Simulation summary

tetragonal scheelite BVO (I4$_{1}$/a), on the r2SCAN structure by r2SCAN with its own U and V => computed bandgap 3.42 eV
nickel orthoborate kotoite by PBEsol => lattice parameter a 4.413 Å, b lattice parameter 5.365 Å, unit-cell edge length c 8.230 Å [experiment: a = 4.459, b = 5.396, c = 8.297 Å (diffraction, on the paper's own axes)]
double perovskite Cs2TlAgBr6 by r²SCAN => cohesive energy 2.65 eV atom⁻¹
alpha-tungsten carbide by revTPSS => formation enthalpy -0.23 eV atom⁻¹ [experiment: formation enthalpy -8.9 kcal/mol (298 K)]
zircon-type lutetium orthophosphate by vdW-DF2 => lattice parameter a 6.927 Å, unit-cell edge length c 6.107 Å [experiment: a = 6.792, c = 5.955 Å (zircon)]
galenobismutite (PbBi$_{2}$S$_{4}$) by BEEF-vdW (remark: it relaxed far from the starting structure) => computed minimum vertical gap between the valence and conduction bands 1.39 eV
α-bismuth tantalate by HSE06 => lattice parameter a 5.658 Å, b lattice parameter 11.811 Å, unit-cell edge length c 4.988 Å [experiment: a = 5.638, b = 11.773, c = 4.961 Å (diffraction, on the paper's own axes)]
Zr$_{2}$Ag (I4/mmm) by PBEsol => formation enthalpy -0.12 eV atom⁻¹
fluorite-type cobalt disilicide (Fm$\bar{3}$m) by revPBE+D3 => longitudinal sound speed 7.68 km s⁻¹, speed of sound (shear) 3.84 km s⁻¹, Θ$_{D}$ 553 K [experiment: Debye temperature 520 K (calorimetric, low-temperature specific heat)]
Bi$_{3}$(TeO$_{6}$)(BO$_{3}$) (P6$_{3}$) by r²SCAN => V/N 14.0 Å^3/atom [experiment: volume 13.97 Å³/atom (293 K, diffraction)]
spinel zinc cobaltite by PBEsol (remark: the highest of several) => Γ-point LO phonon wavenumber 649 cm⁻¹
Na$_{2}$ZnSn$_{2}$S$_{6}$ (Fdd2) by r2SCANh => V/N 25.7 Å^3/atom [experiment: volume 25.28 Å³/atom (293 K, diffraction)]
Tl$_{4}$Nb$_{2}$S$_{11}$ (P$\bar{1}$) by r2SCAN-L => V/N 26.9 Å^3/atom [experiment: volume 25.44 Å³/atom (diffraction)]
GdCd$_{4}$O(BO$_{3}$)$_{3}$ (Cm) by PBE0 => V/N 12.1 Å^3/atom [experiment: volume 12.04 Å³/atom (293 K, diffraction)]
K$_{2}$AgVS$_{4}$ (Fddd) by HSE06+D3 => computed bandgap 2.34 eV
α-sodium molybdate by r²SCAN => formation enthalpy -2.23 eV atom⁻¹ [experiment: formation enthalpy -1470 kJ/mol (solution calorimetry)]
YAG (yttrium aluminum garnet) by revPBE (remark: the highest of several) => Γ-point LO phonon wavenumber 806 cm⁻¹
cubic gallium(III) arsenide by HSE06+D3 => formation enthalpy -0.42 eV atom⁻¹ [experiment: formation enthalpy -71 kJ/mol (298 K)]
calcite-type VBO3 (R-3c) by rVV10 => magnetic moment per atom 0.40 μB per atom [experiment: net moment 0.362 μB/atom (from static magnetisation)]
B1 chromium mononitride, on the r2SCAN structure by G0W0@r2SCAN+U with spin-orbit coupling => computed bandgap 1.52 eV
CdI2-type titanium dichloride by r²SCAN (remark: it relaxed far from the starting structure) => formation enthalpy -1.79 eV atom⁻¹ [experiment: formation enthalpy -513.8 kJ/mol (298 K)]
Sr2InNbO6 (P21/c) by PBE+D3 => formation enthalpy -2.69 eV atom⁻¹
marshite (copper iodide) by PBE => lattice parameter a 6.079 Å [experiment: a = 6.04 Å (zincblende (B3), 298 K)]
PbFeO(BO$_{3}$) (Pnma) by BEEF-vdW => bulk modulus B 49 GPa